Calculated properties

Calculations on rock-salt lutetium monotelluride with r2SCAN+rVV10 yield a mean atomic volume of 26.9 Å3/atom. Experimentally, it has a volume of 26.48 Å³/atom (diffraction). With a learned potential, Reuss's bound at 300 K, on a structure that the potential relaxed and DFT didn't, we obtain for Lu$_3$Pd$_3$Sb$_2$As (P$\bar{6}$2m, No. 189) a bulk modulus in the Reuss approximation at room temperature computed with a machine-learned force field of 104.6 GPa. Calculations on 1T-nickel ditelluride with r2SCAN+rVV10 yield an enthalpy of formation of -0.25 eV atom⁻¹. Experiment gives NiTe2 (P-3m1) a formation enthalpy of -21 kcal/mol (298 K). With self-consistent phonons (a learned potential corrected by r2SCAN, on DFT's structure as the potential relaxed it when warm), we obtain for CuScTe2 (P21/m) (temperature: 300) a SCPH lowest static phonon frequency of the superlattice at room temperature with an interatomic potential corrected to the r2SCAN level of 29 cm-1, a static frequency of the softest cell-doubling mode at room temperature (SCPH, r2SCAN-corrected potential) of 33 cm-1, a static frequency of the lowest Γ-point optical phonon at room temperature from SCPH with an r2SCAN-corrected potential of 62 cm-1, a SCPH static frequency of the lowest Γ-point optical mode (if polar) at room temperature with an r2SCAN-corrected MLIP of 62 cm-1, a degree of anharmonicity at room temperature (SCPH, machine-learned potential corrected to r2SCAN) of 0.27 and a SCPH volume V at room temperature with an interatomic potential corrected to the r2SCAN level of 26.56 Å3/atom. With r2SCAN, we obtain for Y$_2$Mo$_3$Sn$_4$ (P2$_1$/c, No. 14) a hyperbolic bandwidth of 0.00 eV, a chroma in the L*a*b* color space of 2, a CIE L* of 75, a red–green coordinate a* of -1, a color coordinate b* of 2 and a smallest principal plasma frequency ħω_p of 1.35 eV. Calculations on zinc aluminum selenide (Pmm2, No. 25) with r2SCAN yield a mass per unit volume of 4.24 g/cc, an energy above the convex hull of competing phases of 51 meV per atom and an E$_{coh}$ per atom of 3.62 eV atom⁻¹. Experimentally, ZnAl2Se4 (chalcopyrite type, I-4) has a density of 4.37 g/cm³. With r2SCAN, we obtain for CuPtO$_2$ (C2/m, No. 12) a largest site-resolved magnetic moment of 0.34 μ_B, a saturation magnetisation μ_0M_s of 0.00 T, an absolute DOS spin polarization at E$_F$ of 0.0 % and an energy of the lowest non-ferromagnetic order relative to the ferromagnetic state of -44.9 meV per magnetic atom. With r2SCAN+rVV10, we obtain for AuGeAs (P2$_1$3, No. 198) a net magnetization of 0.00 μ_B/atom. With r2SCAN, we obtain for Bi$_2$HgSn$_2$F$_4$ (I4/mmm, No. 139) a mass per unit volume of 6.88 g/cc, an energy above the convex hull of competing phases of 148 meV per atom, an E$_{coh}$ per atom of 3.13 eV atom⁻¹ and a total DOS at the Fermi energy of 0.07 per eV per atom. With r2SCAN, we obtain for Th$_2$CTe (R$\bar{3}$m, No. 166) a LSPR quality factor −ε′/ε″ (λ = 633 nm) of 0.00, a reflectance at 633 nm of 36 % and a light transmittance τ$_v$ of a layer of thickness 10 nm under daylight illumination of 49 %. With a calculation of effective masses (r2SCAN on HSE06's structure, without spin-orbit coupling), we obtain for CaCdS$_2$ (R$\bar{3}$m, No. 166) a hole effective mass in the lightest direction of 0.54 m_0, a largest principal effective mass of holes of 1.39 m_0, a VB1–VB2 splitting at the VBM of 0.00 eV, a smallest r²SCAN direct gap between the first and second conduction bands near the band edge of 1.60 eV and a minimum splitting between the top two valence bands near the VBM of 0.00 eV. With r2SCAN, we obtain for VNiB3 (Cmcm) (remark: the magnetic order is undecided) a net magnetization of 0.00 μ_B/atom. With HSE06, we obtain for Ca2PbI6 (R-3m) a calculated band gap of 3.33 eV. Calculations on ZnCrF6 (R-3) with PBEsol yield a mean atomic volume of 12.1 Å3/atom. With r2SCAN+rVV10, we obtain for K$_2$Ba$_2$Pt (R3m, No. 160) an enthalpy of formation of -0.34 eV atom⁻¹. With r2SCAN, for the best-conducting or the mean polarisation, we obtain for K$_2$Au (Pnma, No. 62) a lowest plasmon energy for the electric field along the most conductive direction or averaged over directions of 2.60 eV. Calculations on titanium hydride (P6$_3$mc, No. 186) with PBE yield a mass per unit volume of 3.74 g/cc, an energy above the convex hull of competing phases of 93 meV per atom, an E$_{coh}$ per atom of 3.67 eV atom⁻¹ and a total DOS at the Fermi energy of 0.30 per eV per atom. In experiments on TiH2 (phase not stated), the density is 3.8 g/cm³ and the cohesive energy is 3.59 eV per atom. Calculations on KCuS (Pnma, No. 62) with r2SCAN+rVV10 yield a mass per unit volume of 2.61 g/cc, an energy above the convex hull of competing phases of 24 meV per atom and an E$_{coh}$ per atom of 3.54 eV atom⁻¹. Calculations on Y$_3$ReB$_7$ (Cmcm, No. 63) with r2SCAN+rVV10 yield a solar absorption efficiency of a flat surface of 57 %, a LSPR quality factor −ε′/ε″ (λ = 633 nm) of 0.00, a reflectance at 633 nm of 41 %, a light transmittance τ$_v$ of a layer of thickness 10 nm under daylight illumination of 33 %, a variation of reflectance R with polarisation at 633 nm of 6 points and a second-highest principal plasma energy divided by the highest of 0.70. With r2SCAN, we obtain for La$_2$InSiH$_3$ (Amm2, No. 38) a net magnetization of 0.00 μ_B/atom. With r2SCAN, we obtain for Ba$_3$Ge$_2$O$_4$Te$_3$ (R3m, No. 160) a mass per unit volume of 5.24 g/cc, an energy above the convex hull of competing phases of -19 meV per atom and an E$_{coh}$ per atom of 4.69 eV atom⁻¹. In the lab, Ba3Ge2O4Te3 (R3m) shows a density of 5.366 g/cm³ (trigonal, calculated from lattice parameters, X-ray). With phonons alone in PBEsol, at 300 K, we obtain for CsPd$_5$TlTe$_2$ (P4/mmm, No. 123) an electron mean free path at room temperature of 7.6 nm. Calculations on RbIBrCl (Cm, No. 8) with r2SCAN yield an optical permittivity ε$_{opt}$ of 3.66. With r2SCAN, we obtain for LiNb2O5 (Cc) a mean atomic volume of 11.4 Å3/atom. With r2SCAN, we obtain for Y$_2$CuO$_2$ (I4/mmm, No. 139) a mean atomic volume of 17.6 Å3/atom. Calculations on YAgS$_2$ (I4$_1$md, No. 109) with r2SCAN yield a mean atomic volume of 22.0 Å3/atom. With r2SCAN, we obtain for ThSnAs (P4/nmm, No. 129) a mass per unit volume of 8.91 g/cc, an energy above the convex hull of competing phases of 65 meV per atom, an E$_{coh}$ per atom of 5.03 eV atom⁻¹ and a total DOS at the Fermi energy of 0.58 per eV per atom. Calculations on LaNi$_4$Be (P$\bar{6}$m2, No. 187) with PBEsol yield a net magnetization of 0.00 μ_B/atom. Calculations on Cs$_2$NaBi (P6$_3$/mmc, No. 194) with r2SCAN+rVV10 yield a mass per unit volume of 4.45 g/cc, an energy above the convex hull of competing phases of -6 meV per atom and an E$_{coh}$ per atom of 1.84 eV atom⁻¹. Calculations on Ag$_2$GeS$_3$ (Cmc2$_1$, No. 36) with r2SCAN yield a mean LO-phonon energy E$_{LO}$ of 29 meV, a clamped-ion dielectric constant ε$_∞$ for polaron modeling of 7.19 and an ε$_{static}$ (polaron model input) of 10.3. Calculations on sodium metavanadate (Pm, No. 6) with r2SCAN yield a bulk modulus B$_0$ of 63 GPa. Calculations on pyrite-type platinum pernitride with r2SCAN yield an enthalpy of formation of 0.35 eV atom⁻¹.